RbCd4P2Sb (R-3m) by r2SCAN => V/N 27.5 Å3/atom
weberite-type La3TaO7 (Cmcm) by r2SCAN+SOC => V/N 15.0 Å3/atom
hcp Hf (P63/mmc), +1% biaxial strain in the (10-10) plane by r2SCAN => V/N 22.6 Å3/atom; vs observed: unstrained Hf (P63/mmc): volume = 22.35 Å³/atom (diffraction)
MnNi5 (Cmmm), +2.25% shear strain between [100] and [010] by HISS => electronic DOS in a window of about ±0.2 eV centered on the Fermi energy 0.249 states/eV per atom, spin polarization around the Fermi energy -9.36 %, largest atomic spin magnetic moment 4.309 Bohr magnetons
hexagonal Ta2MoN3 (P-62c) by LDA => calculated electronic band gap 0.00 eV
Ba2GaSi3 (Pmm2) by HISS+SOC => electronic DOS in a window of about ±0.2 eV centered on the Fermi energy 0.346 states/eV per atom
hexagonal LaNiSn (P63/mmc) by r2SCAN (remark: doubtful: it relaxed to a cell whose proportions differ from the given one's by over 8%) => electronic DOS in a window of about ±0.2 eV centered on the Fermi energy 1.214 states/eV per atom
tetragonal MgGa2SiN4 (I-42m), biaxially strained by -1.5% in the (001) plane by PBEsol => lowest zone-centre optic mode frequency (negative when imaginary) 207.4 cm⁻¹, κl,avg (300 K) 83.87 W m-1 K-1, 300 K lattice thermal conductivity (LTC) transverse to the c axis 86.35 W m-1 K-1, phonon thermal conductivity along the c-axis at 300 K 78.90 W m-1 K-1, isotopically pure lattice thermal conductivity κ_pure at 300 K, averaged over x, y and z 89.57 W m-1 K-1
monoclinic Cs2ScAlTe4 (C2) by r2SCAN => V/N 43.8 Å3/atom
tetragonal AlRh2NiC (P4/mmm) by HISS => K0 257 GPa
antiperovskite La3InO by HSE06 => Hill-averaged Poisson ratio 0.254, polycrystalline longitudinal sound velocity 4.258 km/s, aggregate shear-wave velocity VS 2.446 km/s, ΘD (elastic) 272.4 K
cubic La6LuScO2 (Fm-3m), biaxially strained by -1% in the (001) plane by HSE06 => lowest zone-centre optic mode frequency (negative when imaginary) 45.45 cm⁻¹
orthorhombic Hf2TaNbGe2 (Immm), shear strain of +1.5% between the [001] and [010] directions by PBEsol => electronic DOS in a window of about ±0.2 eV centered on the Fermi energy 0.453 states/eV per atom, strain energy 1.005 meV/atom, shear component of the stress tensor 1.200 GPa
monoclinic V10InGa (C2/m) by r2SCAN => E_f -0.06 eV/atom
orthorhombic Y2GeSi2 (Immm) by LDA => V/N 19.5 Å3/atom
YNiCuZn (R3m) by r2SCAN => intrinsic resistivity at 300 K 14.6 μΩ-cm
monoclinic CsRb2AuC4N4 (Cc) by HSE06 => calculated electronic band gap 5.42 eV
rhombohedral SnTe2 (R-3m) by rVV10 (remark: doubtful: it relaxed to a cell whose proportions differ from the given one's by over 8%; without LO-TO splitting) => highest optical phonon frequency at Γ 142 cm⁻¹
orthorhombic PtRh2Zn (Cmmm) by HSE12 => calculated electronic band gap 0.00 eV
monoclinic CuAlGaS3Br (Cm), shear strain of +3% between the [001] and [010] directions by PBEsol => strain energy 1.605 meV/atom, shear component of the stress tensor 0.814 GPa
trigonal GaAl2P2As (P3m1), biaxially strained by +1.5% in the (0001) plane by r2SCAN => cell length a 3.972 Å, c-axis length 9.515 Å, density ρ 3.327 g cm⁻³, mean NN distance 2.388 Å, distance from arsenic to the closest atom in its first coordination shell 2.440 Å, longest As–neighbour distance in the first coordination sphere 2.454 Å
trigonal YTlSnI6 (P312), at the lattice parameters of YTlGeI6 by r2SCAN => lowest zone-centre optic mode frequency (negative when imaginary) 10.38 cm⁻¹, one-third of the trace of the high-frequency dielectric tensor 4.940, long-wavelength refractive index n∞ averaged over polarisation directions 2.223
CdInAsS (R3m), +0.75% uniaxial strain along [0001] by MACE-MPA-0 (machine-learned potential) => V/N 28.2 Å3/atom
β-Ga2O3 (C2/m), -2.4% biaxial strain in the (100) plane by HSE06 => calculated lowest direct band-gap energy E_dir 4.328 eV; vs observed: unstrained Ga2O3 (β, C2/m): smallest direct gap = 4.9 eV (ARPES)
tetragonal Rb2CdF4 (I4/mmm), biaxially strained by +1.6% in the (001) plane by r2SCAN+D3(BJ)-ATM => lowest zone-centre optic mode frequency (negative when imaginary) 51.94 cm⁻¹, one-third of the trace of the high-frequency dielectric tensor 2.147, long-wavelength refractive index n∞ averaged over polarisation directions 1.465, optical anisotropy Δn (ne − no) -0.001
monoclinic InGaBAlSb4 (Pm) by PET-OMAD-S (machine-learned potential) => G_Hill 25.62 GPa, VRH Young's modulus 66.34 GPa, Hill-averaged Poisson ratio 0.295, empirically predicted hardness HV 3.868 GPa, polycrystalline longitudinal sound velocity 4.025 km/s, aggregate shear-wave velocity VS 2.171 km/s
monoclinic PbZn3TeSe3 (Pm) by HSE06 => V/N 27.4 Å3/atom
cubic FrPbF3 (Pm-3m) by PBEsol => V/N 22.6 Å3/atom
tetragonal MgScAu2 (P4/mmm) by PBEsol => intraband plasma frequency ωp (E ∥ c) 6.811 eV, orientation-averaged ρλ product 9.514 10⁻¹⁶ Ω m², ρλ figure of merit for basal-plane transport 10.55 10⁻¹⁶ Ω m², ρ0 × λ (∥ c) 7.947 10⁻¹⁶ Ω m², E − E(Fm-3m) 30.29 meV/atom, Hill-averaged Poisson ratio 0.337
SrMgZn2Ge2 (P-3m1), -1.6% biaxial strain in the (0001) plane by LDA => electronic DOS in a window of about ±0.2 eV centered on the Fermi energy 0.172 states/eV per atom
orthorhombic CoSn4 (Ccce) by LDA => E_f 0.01 eV/atom
monoclinic At2Cl (C2), at the lattice parameters of At2Br by rVV10 (remark: without LO-TO splitting) => highest optical phonon frequency at Γ 225 cm⁻¹